First-principles data

PET-OMat-S (machine-learned potential) run on TiCr2 (Fd-3m), +1% uniaxial strain along [111] finished: volume = 13 Å³ per atom; vs experiment: unstrained TiCr2 (P63/mmc): volume = 14.05 Å³/atom (diffraction)
r2SCAN run on hexagonal perovskite Nb4Ba5O15 finished: volume = 14 Å³ per atom; vs experiment: volume = 14.28 Å³/atom (298 K, diffraction)
SevenNet-l3i5 (machine-learned potential) run on trigonal Ta2BaS6 (P-31m, no. 162) finished: volume = 27 Å³ per atom
rSCAN run on cubic PbIrV (F-43m, no. 216) finished: volume = 19 Å³ per atom